First-principles data

Calculations on Hf2ZrNb2N5 (space group I4mm) (+0.8% biaxial strain in the (100) plane) with DFT (PBE) yield a lattice constant c of 22.79 angstrom, a density ρ of 10.13 g/cm3, a mean nearest-neighbor separation of 2.240 angstrom, a minimum first-shell coordination distance d_min of N of 2.219 angstrom, a longest N–X distance (X = first-shell neighbor) of 2.367 angstrom and a strain component in the direction normal to (100) of -0.548 %.
With r2SCAN meta-GGA, we obtain for ZrTi3Nb2N6 (space group P4/mmm) (+4.5% uniaxial strain along [100]) a lattice constant c of 12.98 angstrom, a density ρ of 6.566 g/cm3, a mean nearest-neighbor separation of 2.116 angstrom, a minimum first-shell coordination distance d_min of Nb of 2.125 angstrom, a longest Nb–X distance (X = first-shell neighbor) of 2.310 angstrom and a strain averaged over the two transverse directions of -1.180 %.
With DFT-LDA, we obtain for Fe3Co4 (space group R-3m) (+1.6% uniaxial strain along [11-20]) a lattice constant c of 40.84 angstrom, a density ρ of 9.895 g/cm3, a mean nearest-neighbor separation of 2.373 angstrom, a minimum first-shell coordination distance d_min of Fe of 2.364 angstrom, a longest Fe–X distance (X = first-shell neighbor) of 2.421 angstrom and a strain averaged over the two transverse directions of -0.359 %.
With DFT (PBEsol), we obtain for CdZnS2 (space group R3m) (-0.5% biaxial strain in the (10-10) plane) a lattice constant c of 19.46 angstrom, a density ρ of 4.604 g/cm3, a mean nearest-neighbor separation of 2.366 angstrom, a minimum first-shell coordination distance d_min of S of 2.305 angstrom, a longest S–X distance (X = first-shell neighbor) of 2.507 angstrom and a strain component in the direction normal to (10-10) of 0.513 %.
With rev-vdW-DF2, we obtain for PbCdTe2 (space group P-6m2) (at 4.5 GPa) (remark: doubtful) a lattice constant c of 18.87 angstrom.
Calculations on GaAlNP (space group P3m1) (-2% biaxial strain in the (10-10) plane) with DFT (PBEsol) yield a lattice constant c of 5.700 angstrom, a density ρ of 3.897 g/cm3, a mean nearest-neighbor separation of 2.014 angstrom, a minimum first-shell coordination distance d_min of Al of 1.869 angstrom, a longest Al–X distance (X = first-shell neighbor) of 1.869 angstrom and a strain component in the direction normal to (10-10) of 1.848 %.
With DFT-LDA, we obtain for Ba2IrO4 (space group I4/mmm) (+3% uniaxial strain along [100]) a lattice constant c of 13.01 angstrom, a density ρ of 8.566 g/cm3, a mean nearest-neighbor separation of 2.163 angstrom, a minimum first-shell coordination distance d_min of Ir of 1.946 angstrom, a longest Ir–X distance (X = first-shell neighbor) of 2.032 angstrom and a strain averaged over the two transverse directions of -0.876 %. Measurements on unstrained Ba2IrO4 (K2NiF4-type layered perovskite, tetragonal, I4/mmm) find a = 4.03, c = 13.333 Å.
With DFT (PBEsol), we obtain for HfTa3NbC5 (space group I4mm) (+0.75% biaxial strain in the (100) plane) a lattice constant c of 22.52 angstrom, a density ρ of 12.84 g/cm3, a mean nearest-neighbor separation of 2.231 angstrom, a minimum first-shell coordination distance d_min of Ta of 2.216 angstrom, a longest Ta–X distance (X = first-shell neighbor) of 2.248 angstrom and a strain component in the direction normal to (100) of -0.442 %.
Calculations on Pt3NiAl4 (space group R3) (+1.5% uniaxial strain along [11-20]) with DFT (PBE) yield a lattice constant c of 8.365 angstrom, a density ρ of 10.85 g/cm3, a mean nearest-neighbor separation of 2.536 angstrom, a minimum first-shell coordination distance d_min of Pt of 2.525 angstrom, a longest Pt–X distance (X = first-shell neighbor) of 3.091 angstrom and a strain averaged over the two transverse directions of -0.474 %.
Calculations on InGa4P3As2 (space group R3m) (+1% biaxial strain in the (10-10) plane) with DFT (PBEsol) yield a lattice constant c of 49.18 angstrom, a density ρ of 4.709 g/cm3, a mean nearest-neighbor separation of 2.399 angstrom, a minimum first-shell coordination distance d_min of P of 2.358 angstrom, a longest P–X distance (X = first-shell neighbor) of 2.496 angstrom and a strain component in the direction normal to (10-10) of -0.613 %.
With r2SCAN+D3(BJ), we obtain for Re4S5SeTe2 (space group P3m1) (at 2 GPa) (remark: doubtful) a lattice constant c of 25.01 angstrom.
Calculations on HfZrS4 (space group I-4m2) with DFT (PBEsol) (remark: doubtful) yield a lattice constant c of 10.85 angstrom.
Calculations on GaTaCGe (space group P3m1) with DFT (PBEsol) (remark: doubtful) yield a lattice constant c of 14.73 angstrom.
With DFT (PBEsol), we obtain for Fe2Ni5 (space group R-3m) (+1.5% biaxial strain in the (11-20) plane) a lattice constant c of 43.17 angstrom, a density ρ of 8.894 g/cm3, a mean nearest-neighbor separation of 2.432 angstrom, a minimum first-shell coordination distance d_min of Fe of 2.432 angstrom, a longest Fe–X distance (X = first-shell neighbor) of 2.623 angstrom and a strain component in the direction normal to (11-20) of -1.063 %.
With DFT (PBEsol), we obtain for Li2TaNbO6 (space group R3) (+0.75% biaxial strain in the (10-10) plane) a lattice constant c of 14.29 angstrom, a density ρ of 5.693 g/cm3, a mean nearest-neighbor separation of 1.948 angstrom, a minimum first-shell coordination distance d_min of Ta of 1.907 angstrom, a longest Ta–X distance (X = first-shell neighbor) of 2.100 angstrom and a strain component in the direction normal to (10-10) of -0.447 %.
Calculations on CuZnCr4O8 (space group I-4m2) (+2.4% biaxial strain in the (100) plane) with DFT (PBEsol) yield a lattice constant c of 8.218 angstrom, a density ρ of 5.387 g/cm3, a mean nearest-neighbor separation of 1.966 angstrom, a minimum first-shell coordination distance d_min of Zn of 1.965 angstrom and a longest Zn–X distance (X = first-shell neighbor) of 1.984 angstrom.
With DFT (PBE), we obtain for MnGaGe (space group P4/nmm) (-1% biaxial strain in the (100) plane) a lattice constant c of 5.815 angstrom, a density ρ of 7.240 g/cm3, a mean nearest-neighbor separation of 2.511 angstrom, a minimum first-shell coordination distance d_min of Ge of 2.503 angstrom, a longest Ge–X distance (X = first-shell neighbor) of 2.792 angstrom and a strain component in the direction normal to (100) of 1.117 %. When unstrained MnGaGe (P4/nmm) is measured, a = 3.966, c = 5.885 Å.
With r2SCAN meta-GGA, we obtain for In3Ga2As5 (space group R3m) (+1.6% biaxial strain in the (11-20) plane) a lattice constant c of 52.35 angstrom, a density ρ of 5.321 g/cm3, a mean nearest-neighbor separation of 2.545 angstrom, a minimum first-shell coordination distance d_min of In of 2.615 angstrom, a longest In–X distance (X = first-shell neighbor) of 2.676 angstrom and a strain component in the direction normal to (11-20) of -0.951 %.
Calculations on LuIn2Ga (space group P4/mmm) (+0.8% uniaxial strain along [100]) with DFT (PBEsol) yield a lattice constant c of 4.479 angstrom, a density ρ of 9.166 g/cm3, a mean nearest-neighbor separation of 3.097 angstrom, a minimum first-shell coordination distance d_min of In of 3.097 angstrom, a longest In–X distance (X = first-shell neighbor) of 3.141 angstrom and a strain averaged over the two transverse directions of -0.244 %.
With DFT (PBE), we obtain for LuF3 (space group P-3m1) (remark: doubtful) a lattice constant c of 4.252 angstrom and a minimum first-shell coordination distance d_min of F of 2.126 angstrom.
Calculations on BaFCl (space group P4/nmm) (-1.5% biaxial strain in the (100) plane) with DFT (PBEsol) yield a lattice constant c of 7.050 angstrom, a density ρ of 4.804 g/cm3, a mean nearest-neighbor separation of 2.767 angstrom, a minimum first-shell coordination distance d_min of F of 2.591 angstrom, a longest F–X distance (X = first-shell neighbor) of 2.631 angstrom and a strain component in the direction normal to (100) of 1.307 %. Experiment gives unstrained BaFCl (tetragonal, P4/nmm) a density of 4.51 g/cm³ (291 K). Experiment gives unstrained BaFCl (E0_1 type, P4/nmm) a = 4.39, c = 7.23 Å.
Calculations on trigonal Te (space group P3_121) (-1.5% biaxial strain in the (10-10) plane) with PBE+D3(BJ) yield a lattice constant c of 5.874 angstrom, a density ρ of 6.759 g/cm3, a mean nearest-neighbor separation of 2.903 angstrom, a minimum first-shell coordination distance d_min of Te of 2.901 angstrom, a longest Te–X distance (X = first-shell neighbor) of 2.908 angstrom and a strain component in the direction normal to (10-10) of 1.876 %. Experimentally, unstrained Te (P3121) has a = 4.45, c = 5.93 Å (298 K). Experimentally, unstrained Te (hexagonal, P3121) has a density of 6247 kg/m³, or 6.247 g/cm³.
With DFT (PBEsol), we obtain for Pb2TiSnO6 (space group I4mm) (+2% uniaxial strain along [100]) a lattice constant c of 8.023 angstrom, a density ρ of 8.619 g/cm3, a mean nearest-neighbor separation of 2.082 angstrom, a minimum first-shell coordination distance d_min of Ti of 1.874 angstrom, a longest Ti–X distance (X = first-shell neighbor) of 2.019 angstrom and a strain averaged over the two transverse directions of -0.572 %.
Calculations on MgZnSi2O6 (space group R3) (-3.6% uniaxial strain along [11-20]) with DFT (PBEsol) yield a lattice constant c of 13.79 angstrom, a density ρ of 4.575 g/cm3, a mean nearest-neighbor separation of 1.799 angstrom, a minimum first-shell coordination distance d_min of Mg of 1.975 angstrom, a longest Mg–X distance (X = first-shell neighbor) of 2.232 angstrom and a strain averaged over the two transverse directions of 1.030 %.